Simulation summary

## PbRuTeO6 (P312), +2% biaxial strain in the (0001) plane
DFT (LDA) results
maximum site-projected spin moment: 1.362 μB

## Al3 Cl4 O4 V1 (Fmm2, #42)
LDA+U results
maximum site-projected spin moment: 1.915 μB

## Cl5 Cr1 K2 O1 (Cm, #8)
mTASK results
maximum site-projected spin moment: 1.882 μB

## Sc3VO4Cl4 (Fmm2)
rev-vdW-DF2+U results
maximum site-projected spin moment: 1.900 μB

## Ca2ZrMnO6 (Fm-3m), on the lattice of Sr2ZrMnO6
vdW-DF results
maximum site-projected spin moment: 2.664 μB

## FeTaO4 (iron orthotantalate) (F222, #22)
DFT-PBEsol results
maximum site-projected spin moment: 3.622 μB
experimental value: FeTaO4 (P42/mnm): ordered moment = 2.96 μB (for Fe, 77 K)

## Bi1 Fe2 O8 Sb1 (Immm, #71), uniaxial [100] strain of +2.4%, laterally clamped
DFT-r2SCAN results
maximum site-projected spin moment: 4.062 μB
energy relative to the unstrained structure: 7.852 meV/atom
axial stress under uniaxial loading (tensile positive): 8.848 GPa

## F6 Ni1 Sn1 (R-3, #148), under an applied pressure of 2.5 GPa
r²SCAN+rVV10 results
maximum site-projected spin moment: 1.764 μB

## La1 Na1 O4 V1 (P4/nmm, #129)
DFT-HSE06 results
remark: not the ground state
maximum site-projected spin moment: 0.970 μB

## LiCo2GaSe4 (I-42m)
DFT-r2SCAN results
maximum site-projected spin moment: 2.344 μB

## FeF4 (iron(IV) fluoride) (Cmmm, #65)
PBEsol+SOC results
remark: not the ground state
maximum site-projected spin moment: 3.194 μB
maximum magnitude of the site-projected orbital moment: 0.004 μB

## Gd1 S2 Tl1 (R-3m, #166)
DFT-r2SCAN results
maximum site-projected spin moment: 7.001 μB

## rhombohedral La2MnNiO6 (R-3, #148)
rVV10 results
maximum site-projected spin moment: 2.856 μB
experimental value: La2MnNiO6 (double perovskite): ordered moment = 3 μB (ceramic, for Mn, neutron diffraction)

## TiVBr6 (P-31m), on the lattice of HfVBr6
optPBE-vdW results
maximum site-projected spin moment: 2.236 μB

## NaGdSe2 (R-3m), -0.8% biaxial strain in the (0001) plane
DFT-r2SCAN results
maximum site-projected spin moment: 7.020 μB
energy relative to the unstrained structure: 1.042 meV/atom
average in-plane stress (tensile positive): -0.814 GPa

## Ba2 Bi1 O6 Os1 (R-3, #148), +0.75% [1-100] uniaxial strain
DFT-HSE06 results
remark: not the ground state
maximum site-projected spin moment: 1.695 μB
energy relative to the unstrained structure: 0.094 meV/atom
axial stress under uniaxial loading (tensile positive): 0.722 GPa

## Cs1 Nd1 S2 (P6_3/mmc, #194)
WC results
maximum site-projected spin moment: 3.184 μB

## Cu1 F6 Ge1 (P-1, #2), -1.5% (001) biaxial strain, out-of-plane dimension fixed
WC results
maximum site-projected spin moment: 0.721 μB

## Mn1 Se2 Zn1 (P-4m2, #115)
r²SCAN+SOC results
maximum site-projected spin moment: 4.209 μB
maximum magnitude of the site-projected orbital moment: 0.014 μB

## Ca1 O4 Ru1 (I4_1/a, #88), +1% (001) biaxial strain, out-of-plane dimension fixed
DFT-PBEsol results
maximum site-projected spin moment: 0.796 μB
energy relative to the unstrained structure: 1.608 meV/atom
average in-plane stress (tensile positive): 1.975 GPa

## ilmenite-type MnNiO3 (R-3)
DFT-r2SCAN results
maximum site-projected spin moment: 2.555 μB
experimental value: ordered moment = 2.2 μB (for Mn, neutron diffraction)

## CuSiSO2 (Pmc21), at 2 GPa
HSE06+D3(BJ) results
maximum site-projected spin moment: 0.561 μB

## Ba3Mn2O8 (barium hypomanganate) (R-3m, #166)
MS0 results
maximum site-projected spin moment: 1.558 μB

## O6 Ru1 Sr2 Ti1 (I4/m, #87)
DFT-HSE06 results
maximum site-projected spin moment: 1.493 μB

## C2 Cu1 N2 S2 (P2_1/c, #14)
DFT (LDA) results
maximum site-projected spin moment: 0.000 μB
experimental value: C2 Cu1 N2 S2 (P-1): ordered moment = 0.3 μB (for Cu, at 1.4 K, by neutron diffraction, on a powder)

## F6 Li1 Ru1 (P312, #149)
BLYP results
maximum site-projected spin moment: 2.056 μB

## F6 Ge2 Ni1 (P-3, #147)
r²SCAN+rVV10 results
maximum site-projected spin moment: 1.764 μB

## Hg1 Mn3 Se2 Te2 (P3m1, #156)
MS2 results
remark: not the ground state
maximum site-projected spin moment: 4.456 μB

## GdNbO4 (gadolinium orthoniobate) (I4_1/amd, #141), in the GdVO4 lattice
DFT-HSE06 results
maximum site-projected spin moment: 6.923 μB

## Mn4SSeTe2 (R3m)
DFT-HSE06 results
maximum site-projected spin moment: 4.612 μB

## Ag1 Cu1 F6 (R-3, #148), +2.4% (11-20) biaxial strain, out-of-plane dimension fixed
PBEsol+U results
remark: doubtful: a missing or small moment may come from starting with too little spin, or none
maximum site-projected spin moment: 0.004 μB

## Au1 Fe1 O6 Sr2 (R-3, #148)
DFT-HSE06 results
remark: not the ground state
maximum site-projected spin moment: 4.093 μB